tetragonal MoCrNi2 [P4/mmm] / DFT (PBE) (remark: doubtful) / mean atomic volume: 12.2 Å3/atom
tetragonal ScBa2BiO6 [P4/mmm] / r2SCAN meta-GGA / mean atomic volume: 15.0 Å3/atom
rhombohedral K4PCl [R-3m] / DFT-LDA (remark: doubtful: it relaxed to a cell whose proportions differ from the given one's by over 8%) / mean atomic volume: 32.9 Å3/atom
orthorhombic Eu2CrC2 [Pnma] / PBE+U / mean atomic volume: 19.5 Å3/atom
monoclinic HfZrO4 [Pc], under 7.5 GPa pressure / DFT (PBEsol) / mean atomic volume: 10.9 Å3/atom
FeSi-type RuSi, under 3 GPa pressure / PET-OMat-S (machine-learned potential) / mean atomic volume: 13.1 Å3/atom
monoclinic Au2P3 [C2/m] / DFT (PBE) / mean atomic volume: 19.5 Å3/atom; vs expt.: volume = 18.77 Å³/atom (diffraction)
rhombohedral HfTiSi2 [R-3m] / r2SCAN meta-GGA / mean atomic volume: 17.7 Å3/atom